FeCoIn (I4mm); BEEF-vdW; net magnetic moment μ: 1.38 μB/atom
MnCo₃ (P6₃/mmc); AM05; net magnetic moment μ: 0.46 μB/atom [experimental value: Co0.75Mn0.25 (alloy, Fm-3m): saturation moment per atom 0.5 μB (magnetisation)]
Fe₅Co₆Ga (Cmmm); DFT-PBEsol; net magnetic moment μ: 1.93 μB/atom
Y₃Fe₂Au (P4/mmm); DFT-r2SCAN; net magnetic moment μ: 0.61 μB/atom